## Cs2RbAg3As2 in R-3m
r2SCAN+D3(BJ) results
remark: doubtful: it includes the strain energy of another functional's geometry
formation energy: -0.39 eV/atom

## indium gallium aluminum phosphide (InGa3Al2P6) in C2, (100)-oriented surface, slab thickness = 11.7 Å
BEEF-vdW results
ionization potential: 5.77 eV

## YPd3Au4 in I4/mmm, (100) surface, 4.1 Å film
HSE12 results
calculated band gap: 0.00 eV

## PtAg3 in R-3m, (11-20) surface, 4.2 Å film
MACE-MPA-0 (machine-learned potential) results
surface energy: 1.15 J/m2

## VAu3 intermetallic in P63/mmc, (0001)-oriented surface, slab thickness = 9.2 Å
DFT (r2SCAN) results
remark: not the ground state
magnetic moment: 0.80 μB/atom

## Bi2Sb3GaTe9 in Cm
rVV10 results
volume: 34.1 Å³/atom

## CaMg2Al2N4 in Cm, neutral Mg vacancy (3-fold site), 27-atom cell
DD-RSH-CAM results
calculated gap between filled and empty levels: 1.178 eV
net spin moment of the cell: 2 μB
largest spin moment on one atom: 0.615 μB

## Hf2ZrNbN4 in I-4m2
PET-OMAD-S (machine-learned potential) results
formation energy: -1.76 eV/atom

## Ti9Zn3CN2 in P-3m1
SG4 results
remark: doubtful: it includes the strain energy of another functional's geometry
energy of mixing from Ti3ZnN and Ti3ZnC in the Pm-3m structure: -1.897 meV/atom

## MgLaCuZn in F-43m, (110) surface, 4.9 Å film
DFT (r2SCAN) results
mean distance to the nearest neighbour: 2.726 Å
distance between the film's outermost nuclei: 2.888 Å
shortest distance between two atoms: 2.696 Å

## Li5NBr2(010) surface in Immm, slab thickness = 9.0 Å
HISS results
electron affinity: 1.45 eV

## CuAl3 intermetallic in R-3m, (11-20)-oriented surface, slab thickness = 7.0 Å
DFT (r2SCAN) results
remark: doubtful: the k-mesh, or the interpolation on it, may be too coarse
density of states within about 0.2 eV of the Fermi level: 0.320 states/eV per atom

## Y2CuGa intermetallic in P4/mmm, Hg-on-Ga substitution, 1 out of 8
AM05 results
density of states within about 0.4 eV of the Fermi level: 0.763 states/eV per atom

## V3AlC2 in P63/mmc, B substituting for C, 1 in 16
hybrid DFT (HSE06) results
substitution energy: 0.32 eV

## titanium platinum telluride (TiPtTe4) in P-3m1
r2SCAN+D3(BJ) results
lattice constant a: 3.931 Å
lattice constant c: 11.88 Å

## silver aluminate in Pna21, Se-on-Ag substitution, 1 out of 8
GW (G0W0 from r2SCAN) results
calculated widest gap near the Fermi level: 1.851 eV
calculated gap between filled and empty levels: 1.851 eV
expt.: AgAlO2 (Pna21): optical gap 2.8 eV (give or take 0.1, at an unstated temperature, by diffuse reflectance, on a powder)

## MnFe2Pt8 intermetallic in C2/m, (100)-oriented surface, slab thickness = 13.3 Å
DFT (LDA) results
work function: 4.79 eV

## Sr2Bi2O2Te3 in C2/m
MACE-MPA-0+D3(BJ) (machine-learned potential) results
shear modulus (Hill average): 19.00 GPa
Young's modulus (Hill average): 48.33 GPa
Poisson's ratio (Hill average): 0.272
longitudinal speed of sound in a polycrystal: 2.995 km/s
transverse speed of sound in a polycrystal: 1.677 km/s
elastic Debye temperature: 184.0 K

## Co8Cu intermetallic in I4/mmm, neutral vacant Co site (next to 11 Co and 1 Cu), in the copper-rich limit, using a cell of 27 atoms
MACE-MPA-0 (machine-learned potential) results
formation energy: 1.68 eV

## TaRh in P4/mmm, (101) surface, 13.7 Å film
HISS+SOC results
density of states within about 0.2 eV of the Fermi level: 0.494 states/eV per atom

## Nb2Rh intermetallic in I4/mcm, (100)-oriented surface, slab thickness = 12.4 Å
SCAN+rVV10 results
remark: doubtful: it includes the strain energy of another functional's geometry
surface energy: 2.81 J/m2

## TiCuB in Cmcm, (001) surface, 4.5 Å film
DFT (LDA) results
density of states within about 0.2 eV of the Fermi level: 0.651 states/eV per atom

## InGa2P2As in P3m1, C-on-As substitution (site 2 of 2), 1 out of 6
DFT (r2SCAN) results
remark: doubtful
substitution energy: 3.02 eV

## Ga2AsBi in I-42d, Ge-on-Bi substitution, doped with 6.25% germanium
DFT (r2SCAN) results
calculated gap between filled and empty levels: 0.000 eV